Calculations on NaMgHg$_2$ (Fm-3m) with DFT (r2SCAN) yield a density of 8.42 g/cm³, an energy above competing phases of 26 meV/atom, a cohesive energy of 1.15 eV/atom and a states at Fermi level of 0.34 per eV per atom.

Calculations on LiSCN (Pnma) with r²SCAN+rVV10 yield a density of 1.85 g/cm³, an energy above competing phases of 118 meV/atom and a cohesive energy of 4.76 eV/atom.

With r²SCAN+rVV10, we obtain for Ag2PdBr6 (R-3) a formation energy of -0.38 eV/atom.

With DFT (r2SCAN), we obtain for NaBiF6 (R-3) an electronic permittivity of 2.15.

With r²SCAN+rVV10, we obtain for SrZnSnSe$_4$ (Ama2) a largest Brillouin figure n⁷p²/ρv of 1616 10⁻⁹ m² s/kg, a change of the mean refractive index with pressure of 33.66 10⁻³ per GPa, a largest stress-optic coefficient of 24.06 per TPa and a largest acousto-optic figure of merit for longitudinal sound of 52.98 10⁻¹⁵ s³/kg.

With r²SCAN+rVV10, we obtain for CsLa$_2$GeCl$_2$ (P-3m1) a density of 4.83 g/cm³, an energy above competing phases of 41 meV/atom, a cohesive energy of 4.46 eV/atom and a states at Fermi level of 0.27 per eV per atom.

Calculations on UO$_2$Br$_2$ (I4/mmm) (temperature: 600, doping: 20) with DFT (r2SCAN) yield a ratio of the best axis's power factor to that of a mix of grains, with holes of 1.40.

With DFT (r2SCAN), we obtain for CaZn$_4$O$_5$ (I-4) a hole mass in the heaviest direction of 2.808 mₑ and a holes' distance to the next band at their edge of 0.00 eV.

With r²SCAN+rVV10, we obtain for PbSb2O4 (C2/m) a formation energy of -1.41 eV/atom.

Calculations on SrSc$_2$Se$_4$ (P2/m) with r²SCAN+rVV10 yield a volume of 26.8 Å³/atom.

Calculations on LiBeF3 (P-421c) with r²SCAN+rVV10 (remark: without LO-TO splitting) yield a highest zone-center phonon frequency of 972 cm-1.

With r²SCAN+rVV10, we obtain for LiBiSb$_2$ (P4/mmm) a formation energy of -0.18 eV/atom.

With DFT (r2SCAN), we obtain for KGeI3 (Pnma) an electronic permittivity of 5.46.

With DFT (r2SCAN), we obtain for Na$_3$LiPd$_2$H$_9$ (P-3m1) a density of 3.50 g/cm³, a cohesive energy of 2.51 eV/atom and a states at Fermi level of 0.182 per eV per atom.

With HSE06 with spin-orbit coupling, we obtain for Bi2Sb2Te2S (R-3m) an inversion energy by HSE06 (negative if inverted) of -1.30 eV.

Calculations on AcAu2In (Fm-3m) with DFT (r2SCAN) yield a net magnetic moment of 0.00 μB/atom.

Calculations on beta-CuI (P-3m1) with r²SCAN+rVV10 yield a static dielectric constant of 7.4. Experiment gives CuI (F-43m) a static permittivity of 6.5 (experimental value quoted from Hanson et al.).

Calculations on Co4NdB4 (P4_2/n, no. 86) with r²SCAN+rVV10, from the Fermi surface yield a mean plasma frequency of 1.78 eV.

Calculations on RaB$_2$C$_2$ (I4/mcm) with DFT (r2SCAN) yield a static dielectric constant of 23.1.

With r²SCAN+D4, we obtain for Ta$_2$BSe$_2$ (R-3m) a density of 9.81 g/cm³, an energy above competing phases of 12 meV/atom and a states at Fermi level of 0.30 per eV per atom.

Calculations on Rb2Tl2I5Br3 (P4mm) with DFT (r2SCAN) yield a volume of 44.0 Å³/atom.

Calculations on Ti2O3 (C2/m) with r²SCAN+rVV10 yield a volume of 10.5 Å³/atom. Experiment gives Ti2O3 (R-3c) a volume of 10.44 Å³/atom (diffraction).

Calculations on cubic K$_2$LiAlF$_6$ (Fm-3m) with DFT (r2SCAN) yield a density of 3.15 g/cm³, an energy above competing phases of -34 meV/atom and a cohesive energy of 4.71 eV/atom. In the lab, K2LiAlF6 (high-temperature form, P3m1) shows a density of 2.996 g/cm³ (single crystal, directly measured density).

With DFT (r2SCAN), we obtain for Na$_2$SnGeF$_6$ (R3m) a volume of 17.6 Å³/atom.

With DFT (r2SCAN), we obtain for In$_2$Al$_2$Si$_3$O$_{10}$ (Fdd2) a calculated band gap of 3.81 eV.

Calculations on M-YNbO$_4$ with G0W0 from r²SCAN (with r²SCAN's spin-orbit coupling added) yield a calculated excess of the least direct gap over the band gap by G0W0 with spin-orbit coupling of 0.16 eV.

With r²SCAN+rVV10, we obtain for chalcopyrite CuGaS$_2$ a density of 4.46 g/cm³, an energy above competing phases of -67 meV/atom and a cohesive energy of 4.04 eV/atom. Experiment gives it a density of 4.2 g/cm³ (gallite).

With DFT (r2SCAN), we obtain for BaAl$_3$Si (I4mm) a width of the hyperbolic range of photon energy of 0.00 eV, a chroma C* of 3, a lightness L* of 81, a redness a* of 0.00, a yellowness b* of -3 and a least plasma energy over polarisations of 2.68 eV.

Calculations on Na$_3$TlF$_6$ (R3) with r²SCAN+rVV10 yield a volume of 14.0 Å³/atom.

With r²SCAN+rVV10, we obtain for LiBaBiTe (I4/mmm) a formation energy of -1.29 eV/atom.

Calculations on Li$_8$NS (Pm-3m) with DFT (r2SCAN) yield a volume of 14.9 Å³/atom.

With hybrid DFT (HSE06), we obtain for CaGaAlO$_4$ (Imma) a net magnetic moment of 0.00 μB/atom.